DFT results

## Si2N2O [Cmc21], +1% uniaxial strain along [010]
SevenNet-0 (machine-learned potential) results
V/N: 12 A^3/atom
measured: unstrained Si2N2O (Cmc21): volume 11.81 Å³/atom (diffraction)

## Hf2ZrC3 [P21/m]
MACE-MPA-0 (machine-learned potential) results
V/N: 13 A^3/atom

## HfSe₂ (hafnium selenide) [Pa3̄, no. 205], under an applied pressure of 2 GPa
PBE+D3(BJ) results
V/N: 23 A^3/atom

## zinc-blende InP [F-43m]
DFT-PBEsol results
V/N: 25 A^3/atom
measured: volume 25.03 Å³/atom (diffraction)

## K3ZnH5 [I4/mcm], +0.75% biaxial strain in the (001) plane
DFT-PBEsol results
V/N: 17 A^3/atom
measured: unstrained K3ZnH5 (I4/mcm): volume 17.83 Å³/atom (diffraction)

## K₂LaLuS₄ (potassium lanthanum lutetium sulfide) [C2/m, no. 12]
MACE-MPA-0 (machine-learned potential) results
V/N: 27 A^3/atom

## Sr2HfTiO6 [I4/m]
DFT-PBE results
V/N: 13 A^3/atom

## Rh₃Ge₂Se₂ [R3̄m, no. 166]
DFT (r2SCAN) results
V/N: 17 A^3/atom